First-principles data

We ran DFT (PBE) on monoclinic ZrO2 [P21/c] (+0.75% biaxial strain in the (001) plane) and found that its calculated band gap is 3.63 eV. When unstrained ZrO2 (P21/c) is measured, the band gap is 5.3 eV. When SrGeTi₂O₆ [No. 99] is calculated with DFT (PBEsol), the static dielectric constant is 65.9. We ran DFT (PBEsol) on NiPdPtFe [No. 47] ((010) biaxial strain, ε = -1.5%) and found that its density of states within about 0.2 eV of the Fermi level is 0.926 states/eV per atom, its mean Fermi velocity is 3.101 10⁵ m/s, its spin polarisation near the Fermi level is -54.82 %, its largest spin moment on one atom is 3.112 μB, its energy relative to the unstrained cell is 5.701 meV/atom and its mean in-plane stress, positive in tension is -4.692 GPa. We ran HSE06@PBE on AlGa₇As₈ [No. 115] and found that its calculated smallest direct gap is 1.393 eV. We ran PET-MAD-S 1.6 (machine-learned potential) on InAlGaP₃ [No. 156] and found that its formation energy is -0.51 eV per atom. We ran SevenNet-0+D3(BJ) (machine-learned potential) on Mg₂PBr [No. 160] and found that its elastic constant C11 is 58.40 GPa, its elastic constant C12 is 40.45 GPa, its elastic constant C13 is 16.05 GPa, its elastic constant C33 is 6.76 GPa and its elastic constant C44 is 4.92 GPa. When HfGeO₄ [No. 115] is calculated with DFT-LDA, the calculated smallest direct gap is 0.872 eV. We ran rSCAN on Sn₈AuPd [No. 21] ((010) biaxial strain, ε = +0.8%) and found that its volume is 25.0 Å³ per atom. When a sheet of C is calculated with SCAN (remark: doubtful), the work function is 4.23 eV. We ran DFT-LDA on TaScO₄ [No. 115] and found that its lattice constant a is 3.462 Å, its lattice constant c is 5.078 Å, its density is 7.908 g/cm³, its mean distance to the nearest neighbour is 2.008 Å, its shortest distance from Sc to its first shell of neighbours is 2.042 Å and its longest distance from Sc to its first shell of neighbours is 2.042 Å. We ran DFT-LDA on LaNaCs₂Cl₆ [No. 123] (at 8 GPa) (remark: doubtful) and found that its hole mass (harmonic mean over directions) is 3.290 m_e. We ran GW (G0W0@PBE) on Mg₂SO [No. 123] ((001) biaxial strain, ε = +1%) and found that its calculated band gap is 4.61 eV. When Zr₂PbBaO₆ [No. 25] ((001) biaxial strain, ε = +1%) is calculated with LAK, the calculated smallest direct gap is 4.060 eV. We ran PBE+SOC on AuScGe [No. 186] (at 10 GPa) (remark: doubtful) and found that its density of states within about 0.2 eV of the Fermi level is 0.187 states/eV per atom. When Zr₂GeSiO₈ [No. 143] (uniaxial [11-20] strain of +0.75%) is calculated with DFT (PBEsol), the volume is 24.1 Å³ per atom. When PbSiP2 [P3m1] is calculated with PBE+D3(BJ), the volume is 25.3 Å³ per atom. When SnAgCa₂ [No. 38] (uniaxial [001] strain of -2.4%) is calculated with DFT (PBEsol), the volume is 27.0 Å³ per atom. We ran DFT-LDA on InAlAsBi [No. 160] (lattice fixed to that of InAlAsSb) (remark: without LO-TO splitting) and found that its highest zone-center phonon frequency is 366 cm⁻¹. When Y6Co5In2Ga15 [C2/m] is calculated with DFT (PBE), the largest spin moment on one atom is 0.340 μB. We ran PET-OMAD-S (machine-learned potential) on Ta6CN2 [P312] and found that its elastic constant C44 is 155.4 GPa. When cubic BiRb₃ (+1.6% [110] uniaxial strain, lateral dimensions fixed) is calculated with DFT (r2SCAN), the energy relative to the unstrained cell is 0.818 meV/atom and the uniaxial stress, positive in tension is 0.359 GPa. We ran PBE+rVV10L on GeSi₅ [No. 156] and found that its volume is 20.8 Å³ per atom. When CsCl-type AlRu is calculated with DFT (PBE), the volume is 13.6 Å³ per atom. Measurements on it find a volume of 13.39 Å³/atom (diffraction). We ran CHGNet 0.3.0 (machine-learned potential) on cubic CsGeCl₃ and found that its volume is 30.7 Å³ per atom.